Computed values

At the LDA level, a neutral Te-on-In antisite (Te_In) in a sheet of GeIn2Te4 (28-atom cell) (remark: doubtful) shows a work function Φ of 4.99 eV.
According to r²SCAN, TaMo3N4 [C2/m] has a density of states within about 0.4 eV of the Fermi energy of 0.403 states/eV per atom.
According to HSE06+D3(BJ), a neutral P vacancy (V_P) in WZ indium phosphide (36-atom cell) has a theoretical largest gap near EF of 1.091 eV, a theoretical electronic gap between occupied and empty levels of 0.000 eV and a largest local magnetic moment (spin contribution) of 0.048 Bohr magnetons. Experiment gives InP (P63mc) a band gap of 1.42 eV (nanostructure, 300 K, photoluminescence).
According to GGA-PBEsol, Ga replacing Al (Ga_Al) (site 2 of 3) in Na7Al3O8 [P-1] (1 in 6) has an energy of substitution of 2.71 eV.
At the PBEsol+D3(BJ) level, a sheet of Ga2SeS [P-3m1] (2 layers) shows a CBM depth below vacuum of 4.05 eV.
At the LDA level, the (11-20) surface of NbAlN2 [P-3m1] (4.3 Å film) shows a γ_surf of 2.93 J/m².
At the GGA-PBE level, InAl3O6 [R3] shows an average high-frequency dielectric constant of 3.707.
At the SevenNet-l3i5 (machine-learned potential) level, xenotime yttrium phosphate shows a V/N of 12.3 Å³ per atom. When it is measured, the volume is 11.87 Å³/atom (diffraction).